| compound | space group | system | functional | remark | result | expt. |
|---|---|---|---|---|---|---|
| Sc3C2 | R-3m | - | r²SCAN | - | crystal density 3.134 g/cm^3; mean NN distance 2.241 Å; lattice parameter along the a axis 3.362 Å; unit-cell edge length c 25.80 Å; closest interatomic contact involving scandium 2.195 Å | - |
| MoN | P6_3/mmc | +1.5% [0001] uniaxial strain, lateral dimensions fixed | BEEF-vdW | - | DOS within ~0.2 eV of E_F 0.408 states/eV per atom; energy relative to the unstrained structure 4.966 meV per atom; uniaxial stress (tension positive) 10.50 GPa | - |
| Al3Ti2Hf2 | P6/mmm | - | PET-OMat-S (machine-learned potential) | - | atomic volume 17.8 A^3/atom | - |
| D03 GaFe3 | - | - | HSE12s | - | DOS within ~0.2 eV of E_F 0.228 states/eV per atom; spin polarization near the Fermi level -10.53 %; highest spin magnetic moment among all atomic sites 3.408 μB | ordered moment 2.5 μB (for Fe) |
| Al2In3N3P2 | R3m | - | TASK | - | DOS within ~0.2 eV of E_F 0.052 states/eV per atom | - |
| Sc2S | I4/mmm | - | rMS-RPBEl | - | atomic volume 18.2 A^3/atom | - |
| SnHgNa2S4 | I-4 | - | PBEsol | - | hole effective mass (harmonic mean over directions) 0.649 m_0; Hill-averaged shear modulus G_H 7.78 GPa; isotropic Young's modulus in the Voigt–Reuss–Hill (VRH) scheme 21.45 GPa; elastic constant C11 49.69 GPa; elastic constant C12 28.60 GPa; elastic constant C13 28.77 GPa | - |
| Pb2CsF5 | I4/mmm | - | r²SCAN | - | calculated direct band gap 4.168 eV | - |
| MoHf3Si2 | P2/m | - | r²SCAN | - | lattice parameter along the a axis 4.405 Å; b 3.653 Å; unit-cell edge length c 6.853 Å; crystal density 10.93 g/cm^3; mean NN distance 2.789 Å; mean nearest-neighbour (NN) distance of molybdenum for a coordination number of 12 2.911 Å | - |
| PbGa2ZnN4 | Pmm2 | - | r²SCAN | - | atomic volume 12.9 A^3/atom | - |
| Ga2AlBP4 | Amm2 | -1.5% uniaxial strain along [010] | LDA | - | atomic volume 17.6 A^3/atom | - |
| AlGa2N3 | P3m1 | [0001] axis strained uniaxially by -1.5% | r²SCAN | - | atomic volume 11.0 A^3/atom | - |
| MnZnS2 | P-4m2 | - | LDA | - | m_e* 0.82 m_0 | - |
| CrHf2N | Immm | - | HSE06 | doubtful: it relaxed to a cell whose proportions differ from the given one's by over 8% | DOS within ~0.2 eV of E_F 0.429 states/eV per atom; spin polarization near the Fermi level 26.09 %; highest spin magnetic moment among all atomic sites 2.629 μB | - |
| HgZn5S3Se3 | P3m1 | - | HLE17 | - | hole effective mass (harmonic mean over directions) 0.523 m_0 | - |
| YScCu2Ga2 | P-3m1 | - | SevenNet-0 (machine-learned potential) | - | lowest q = 0 optical phonon frequency ν_opt (minus sign if imaginary) 66.31 cm-1 | - |